First-principles data

With SCAN+rVV10, we obtain for Ra$_3$Sr$_3$S$_2$O$_4$ (P$\bar{1}$) a volume of 23.9 Å³/atom.
With r2SCAN, we obtain for Mg2HgZn2Te5 (R3m) a volume of 32.0 Å³/atom.
Calculations on yttrium(III) oxide (Pbcn) (under 5 GPa) with r2SCAN yield a volume of 13.7 Å³/atom. When Y2O3 (Ia-3) at ambient pressure is measured, the volume is 14.81 Å³/atom (diffraction).
With HSE06, we obtain for Cu2FeBr4 (I-42m) a volume of 27.2 Å³/atom.
Calculations on Sr$_2$PdAl (R3m) with PBEsol yield a volume of 33.1 Å³/atom.
Calculations on CaSnF$_6$ (P312) (under 16 GPa) with LDA yield a volume of 11.4 Å³/atom.
With vdW-DF3-opt2, we obtain for MoSi2-type Au$_2$Al (I4/mmm) a volume of 16.5 Å³/atom.
With PET-MAD-S 1.6+D3(BJ) (machine-learned potential), we obtain for InAgCl4 (No. 82) (at 1.5 GPa) a volume of 26.1 Å³/atom.
Calculations on Ba$_2$Ra$_4$As$_3$I$_3$ (P$\bar{1}$) with HSE06 yield a volume of 44.8 Å³/atom.
With r2SCAN, we obtain for InCuSnS$_3$ (P2$_1$/m) a volume of 20.9 Å³/atom.
Calculations on MgTiIrZn (F$\bar{4}$3m) with r2SCAN-L yield a volume of 15.2 Å³/atom.
Calculations on BaAuIn$_3$ (I4mm) (-1% biaxial strain parallel to (110)) with HSE06 yield a volume of 27.7 Å³/atom.
Calculations on Ti$_3$C (Cmmm) with MACE-MPA-0 (machine-learned potential) yield a volume of 14.2 Å³/atom.
With HSE06, we obtain for InAlGa2Sb4 (Amm2) a volume of 30.5 Å³/atom.
Calculations on Zn4Au4Y2CaSr (No. 12) (-1.2% (001) biaxial strain) with r2SCAN yield a volume of 22.0 Å³/atom.
Calculations on Cu$_4$Ta$_3$NbO$_{12}$ (C2) with r2SCAN yield a volume of 13.8 Å³/atom.
With PBEsol, we obtain for scandium orthovanadate (P2/c) a volume of 10.1 Å³/atom. When ScVO4 (I41/amd) is measured, the volume is 11.72 Å³/atom (diffraction).
With r2SCAN+D3(BJ), we obtain for Ba$_2$SrLu$_4$O$_9$ (R3) a volume of 15.7 Å³/atom.
With r2SCAN+rVV10, we obtain for Re2N (P63/mmc) a volume of 11.3 Å³/atom.
With PBEsol, we obtain for Sn4SiGe5 (R3m) (at 1 GPa) a volume of 26.6 Å³/atom.
With PET-OMat-S (machine-learned potential), we obtain for L12 Ni3Co (Pm-3m) a volume of 10.8 Å³/atom.
Calculations on LiSr$_2$CuSb$_2$ (P$\bar{6}$m2) with PBEsol yield a volume of 26.1 Å³/atom.
Calculations on Pb$_2$SnSTe$_2$ (P3m1) (+0.8% biaxial strain parallel to (0001)) with r2SCAN+rVV10 yield a volume of 30.8 Å³/atom.
Calculations on Na$_2$CuSbS$_4$ (I$\bar{4}$2m) with HSE06 yield a volume of 24.7 Å³/atom.